First-principles data

Task: estimate the rev-vdW-DF2//r2SCAN+rVV10 result for the reaction Cl* + SiMe3* → SiMe3Cl (ligand's removal by a reducing agent's fragment; following SiMe3Cl → SiMe3* + Cl*; the grafted Si is bonded to three Cu of the surface) on bare Cu(111) (0.88 nm² cell) (remark: not checked against measurements).
Answer: forward activation energy 1.19 eV and backward barrier from the adsorbed products 1.01 eV

Q: What does ωB97M-V/SMD//B3LYP-D4 give for the aqueous cleavage of the Zn-O bond of Zn(OH)(H2O)2-OZn(OH)(H2O)2 (a cluster model of an oxide of In, Ga, Zn or Sn, such as IGZO or ITO) by water (3 further explicit waters, in pure water, hydrolysis) (remark: this method missed its lab check; the metal has fewer neighbors than in many solids, so may react far more easily than its film; the metal may hold too few waters; ωB97M-V's barriers on metals are below measured ones; forms with a further bridge, which can be much lower, were left out)?
A: The free energy of activation ΔG$_{act}$ (25 °C, max. rise from reactants or any prior minimum) is 33.5 kJ/mol and the log₁₀(k$_{TST}$/s⁻¹) per bond (pure H₂O, 25 °C) is 6.9.

Task: estimate the r2SCAN-D4//ωB97X-D3(BJ) result for the gas-phase dissociative electron attachment e⁻ + ZrCpMe2 → ZrMe2⁻ + Cp (remark: not checked against measurements).
Answer: thermochemical threshold at 0 K 3.74 eV

Q: What does r2SCAN+rVV10//rev-vdW-DF2 give for Mo(NH)I$_{2}$* dissociation to MoNI$_{2}$* and H* on the Mo/N termination of β-Mo$_{2}$N(001) (remark: this method puts whole depositions too far uphill; the program warned about an electronic state)?
A: The energy change of the surface reaction, each species adsorbed on its own is 0.01 eV.

When Nb4KO6 (P4/mmm) is measured, a = 4.14, c = 8.256 Å (diffraction).
Task: estimate the r²SCAN result for Nb$_{4}$KO$_{6}$ [P4/mmm, #123].
Answer: a 4.149 Å and lattice constant c 8.244 Å

Task: estimate the HSE06 on r2SCAN+rVV10 geometries result for Ga,Sc-codoped polar orthorhombic (Pca2_1) Hf$_{0.5}$Zr$_{0.5}$O$_{2}$ with Ga on 6.25% and Sc on 6.25% of the cation sites and compensating vacancies on 3.12% of the O sites (fully relaxed at zero stress, one Hf$_{14}$Zr$_{14}$Ga$_{2}$Sc$_{2}$O$_{62}$ special quasirandom structure, uniform switching path that exchanges the polar and spacer layers) (remark: not checked against measurements; a more distorted form of the stress-free polar phase is lower).
Answer: energy barrier for polarization reversal 57.0 meV per formula unit

Task: estimate the r2SCAN+rVV10 result for wurtzite Al0.67Sc0.33N with Ca on 4.17% of the cation sites and Si on 4.17% of the cation sites (stress-free, one quasi-random Al28Sc16Si2Ca2N48 cell).
Answer: mean atomic charge of Al from Bader analysis 2.49 e, mean atomic charge of Sc from Bader analysis 1.87 e, mean atomic charge of Si from Bader analysis 3.12 e, mean atomic charge of Ca from Bader analysis 1.42 e and mean atomic charge of N from Bader analysis -2.27 e

Task: estimate the B2GP-PLYP-D3(BJ)//ωB97X-D3(BJ) result for the gas-phase dissociation Mg(OH)(OiPr) → Mg(OH) + OiPr (remark: not checked against measurements).
Answer: bond dissociation energy D_0 4.12 eV

Task: estimate the r2SCAN+rVV10 result for a shorted capacitor of tetragonal (P4mm) BaTiO3 (001) between Ag(001) electrodes (17 cation planes thick, ending in BaO, fcc Ag strained to fit the film, abrupt single-domain model, planes counted from the interface that the polarization points away from) (remark: not checked against measurements).
Answer: mean net Bader charge on the cations of cation layer 1 1.50 e, mean net Bader charge on the cations of cation layer 2 2.29 e, mean net Bader charge on the cations of cation layer 3 1.56 e, mean net Bader charge on the cations of cation layer 4 2.30 e, mean net Bader charge on the cations of cation layer 5 1.56 e and mean net Bader charge on the cations of cation layer 6 2.30 e

Q: What does LAK on r2SCAN geometries give for an O atom (bonded to 3 In and 1 Ga; 2.66 Å from the defect) at an O vacancy holding one H (charge -1; as H on metal; the missing O was bonded to 3 In and 1 Zn; nearest metals In at 2.2 Å, In at 2.2 Å, Zn at 2.3 Å, In at 2.3 Å and Ga at 3.2 Å) in amorphous multicomponent oxide with In, Ga and Zn cations in a mole ratio of 4:2:3 (remark: such values missed their lab check; a learned potential made the glass; it may ionize in a larger cell; metals trap two of the electrons, and in HSE06 such forms are almost never as stable as charge +1)?
A: The ¹⁷O quadrupole coupling constant (C_Q) is 1.55 MHz.

Task: estimate the RPA+rSE@PBEsol//r2SCAN+rVV10 result for H$_{2}$O on β-Si$_{3}$N$_{4}$(0001) (6.0 Cl/nm², 6.0 NH/nm²) (0.67 intact molecules per nm²) (remark: not checked against measurements; at best metastable, as a reacted form is lower in r2SCAN+rVV10).
Answer: adsorbate binding energy E$_{b}$ (more negative = stronger binding) -0.16 eV

Q: What does PBEsol give for Pb-substituted Ruddlesden-Popper Sr$_{2}$TiO$_{4}$ (1 Pb on Sr sites per 4 f.u.) (stress-free, space group Cm, the ideal Ruddlesden-Popper cell's axes a ≤ b) (remark: not checked against measurements; includes local shifts around the defects)?
A: The avg. Ti polar shift ∥ a is 0.000 Å, the mean polar off-centring of titanium along the b axis is 0.024 Å and the mean Ti polar displacement ⟨u$_{c}$⟩ is 0.003 Å.

Q: What does r2SCAN + spin-orbit coupling give for CsCl-type AuMg (remark: not checked against measurements)?
A: The G/A (ballistic) across (001) is 0.800 ×10¹⁵ S/m², the G/A (ballistic) across (110) is 0.836 ×10¹⁵ S/m², the G/A (ballistic) across (111) is 0.879 ×10¹⁵ S/m² and the orientation-averaged ballistic conductance per unit area is 0.836 ×10¹⁵ S/m².

Q: What does PBEsol ΔSCF on r2SCAN+rVV10 geometries give for an F atom (bonded to Si of the surface) of adsorbed atomic F on bare CoSi2(111), ending in a Si-Co-Si trilayer (coverage 0.91 per nm²) (remark: its lab check passed, but had no case like this)?
A: The binding energy of the F 1s photoemission line (zero at the Fermi level, calibrated using one measured line) is 684.64 eV.

Q: What does HSE06 give for a Si dangling bond (backed by three O) with B in place of the Si near the interface of SiO2 on Si(001) (3.1 Å deep in a-SiO$_{2}$, measured from interface 1) (remark: one site in one model)?
A: The total spin moment in charge state 0 is 0.00 μ_B, the d(B–O), shortest bond of the B atom, q = 0 is 1.364 Å and the IAO partial charge on B (charge state 0) is 0.73 e.

Task: estimate the LAK on r2SCAN geometries result for a Zn atom (bonded to 4 O; 3.26 Å from the defect) at an O vacancy holding two H (charge +2; as one H on metal and a hydroxyl; the missing O was bonded to 2 Ga and 1 Zn; nearest metals Ga at 1.4 Å, Zn at 1.9 Å, Ga at 2.3 Å, Zn at 3.6 Å and Zn at 3.6 Å) in Ga-Zn-O in the amorphous phase (Ga:Zn at. ratio 1:5) (remark: such values missed their lab check; a learned potential made the glass; includes a lasting rearrangement of the glass).
Answer: ⁶⁷Zn NMR quadrupolar coupling parameter C_Q 23.7 MHz